At the r²SCAN+rVV10 level, 2H-MoTe2 (+1.5% (11-20) biaxial strain) shows a lattice constant a of 3.578 Å, a lattice constant c of 14.39 Å, a density of 7.380 g/cm³, a mean distance to the nearest neighbour of 2.722 Å, a shortest distance from Mo to its first shell of neighbours of 2.722 Å and a longest distance from Mo to its first shell of neighbours of 2.735 Å. Experimentally, unstrained MoTe2 (2H hexagonal, P63/mmc) has a = 3.519, c = 13.963 Å (powder, 300 K, X-ray pair distribution function refinement). Experimentally, unstrained MoTe2 (hexagonal, P63/mmc) has a density of 7.78 g/cm³ (powder, theoretical density from lattice constants).

According to r²SCAN+D3(BJ), C8H18N2O4 in C2/m (at p = 1.5 GPa) has a lattice constant a of 13.29 Å, a lattice constant c of 5.620 Å, a density of 1.454 g/cm³, a mean distance to the nearest neighbour of 1.116 Å, a shortest distance from H to its first shell of neighbours of 1.059 Å and a longest distance from H to its first shell of neighbours of 1.091 Å. In experiments on C8H18N2O4 (C2/m), a = 13.17, b = 7.182, c = 5.798 Å (single crystal, 298 K, single-crystal X-ray diffraction, on the paper's own axes).

According to hybrid DFT (HSE06), RbIBr2 in R-3m (+2.4% uniaxial strain along [0001]) has a lattice constant a of 5.551 Å, a lattice constant c of 25.02 Å, a density of 2.778 g/cm³, a mean distance to the nearest neighbour of 2.912 Å, a shortest distance from I to its first shell of neighbours of 2.708 Å and a longest distance from I to its first shell of neighbours of 2.708 Å. In the lab, unstrained RbIBr2 (phase not stated) shows a density of 3.84 g/cm³.

According to DFT (r2SCAN), TaTiRu2 in Pmma (+1.5% (010) biaxial strain) has a lattice constant a of 4.485 Å, a lattice constant b of 4.358 Å, a lattice constant c of 6.415 Å, a density of 11.42 g/cm³, a mean distance to the nearest neighbour of 2.573 Å and a shortest distance from Ta to its first shell of neighbours of 2.584 Å.

At the DFT (PBEsol) level, Ba3Al2Ge2 in Immm shows a lattice constant a of 4.300 Å, a lattice constant b of 5.033 Å, a lattice constant c of 19.89 Å, a density of 4.716 g/cm³ and a mean distance to the nearest neighbour of 2.962 Å.

At the DFT (r2SCAN) level, V2Pd3 in I4/mmm shows a lattice constant a of 2.702 Å, a lattice constant c of 19.36 Å, a density of 9.897 g/cm³, a mean distance to the nearest neighbour of 2.661 Å, a shortest distance from Pd to its first shell of neighbours of 2.651 Å and a longest distance from Pd to its first shell of neighbours of 2.869 Å.

According to DFT (r2SCAN), an ultrathin sheet of WReSeS3 (uniaxial strain εxx = +2%, x ∥ shortest lattice vector) has a lattice constant a of 3.246 Å, a lattice constant b of 5.599 Å, a mean distance to the nearest neighbour of 2.407 Å, a height between the outermost atoms of 3.228 Å, a shortest distance from Re to its first shell of neighbours of 2.362 Å and a longest distance from Re to its first shell of neighbours of 2.537 Å.

At the r²SCAN+D3(BJ) level, C18H10Br2N2O4 in P2_1/c (at p = 2 GPa) shows a lattice constant a of 11.71 Å, a lattice constant b of 4.745 Å, a lattice constant c of 13.53 Å, a density of 2.219 g/cm³, a mean distance to the nearest neighbour of 1.210 Å and a change in volume of -9.783 %.

At the HSE06+D3 level, AuAsS in Pca2_1 shows a lattice constant a of 8.032 Å, a lattice constant b of 5.801 Å, a lattice constant c of 5.642 Å, a density of 7.680 g/cm³, a mean distance to the nearest neighbour of 2.308 Å and a shortest distance from As to its first shell of neighbours of 2.254 Å.

At the r²SCAN+D3(BJ) level, SnPt2S2Se4 in P3m1 (-2.4% uniaxial strain along [1-100]) shows a lattice constant a of 3.640 Å, a lattice constant c of 16.79 Å, a density of 7.546 g/cm³, a mean distance to the nearest neighbour of 2.505 Å, a shortest distance from Sn to its first shell of neighbours of 2.561 Å and a longest distance from Sn to its first shell of neighbours of 2.673 Å.

At the DFT (r2SCAN) level, Y2FeCoGe4 in C2 (+2.25% biaxial strain in the (001) plane) shows a lattice constant a of 9.447 Å, a lattice constant b of 16.84 Å, a lattice constant c of 5.721 Å, a density of 6.721 g/cm³, a mean distance to the nearest neighbour of 2.492 Å and a shortest distance from Fe to its first shell of neighbours of 2.265 Å.

According to DFT (r2SCAN), PbSnZnSe3 in I4mm (at p = 1 GPa) has a lattice constant a of 4.214 Å, a lattice constant c of 17.30 Å, a density of 6.790 g/cm³, a mean distance to the nearest neighbour of 2.596 Å, a shortest distance from Zn to its first shell of neighbours of 2.444 Å and a longest distance from Zn to its first shell of neighbours of 2.481 Å.

According to DFT (r2SCAN), ordered Cd0.25Zn0.75S0.75Se0.25 in Pmm2 has a lattice constant a of 3.932 Å, a lattice constant b of 3.932 Å, a lattice constant c of 11.25 Å, a density of 4.618 g/cm³ and a mean distance to the nearest neighbour of 2.385 Å.

According to DFT (r2SCAN), TiIr in P4/mmm (-1.6% uniaxial strain along [001]) has a lattice constant a of 2.937 Å, a lattice constant c of 3.432 Å, a density of 13.47 g/cm³, a mean distance to the nearest neighbour of 2.694 Å, a shortest distance from Ir to its first shell of neighbours of 2.694 Å and a longest distance from Ir to its first shell of neighbours of 2.937 Å. In the lab, unstrained TiIr (P4/mmm) shows a = 2.925, c = 3.446 Å (diffraction).

At the r²SCAN+D3(BJ) level, C14H12N2O4 in P-1 shows a lattice constant a of 3.767 Å, a lattice constant b of 8.806 Å, a lattice constant c of 9.586 Å, a density of 1.542 g/cm³ and a mean distance to the nearest neighbour of 1.133 Å. In experiments on it, a = 3.875, b = 8.906, c = 10.016 Å (on the paper's own axes).

At the DFT (r2SCAN) level, Zn2SiO4-V in Imma shows a lattice constant a of 5.750 Å, a lattice constant b of 11.52 Å, a lattice constant c of 8.395 Å, a density of 5.326 g/cm³, a mean distance to the nearest neighbour of 1.792 Å and a shortest distance from Si to its first shell of neighbours of 1.638 Å. Experimentally, it has a = 5.74, b = 11.507, c = 8.396 Å (diffraction, on the paper's own axes) and a density of 5.34 g/cm³ (beta (modified spinel)).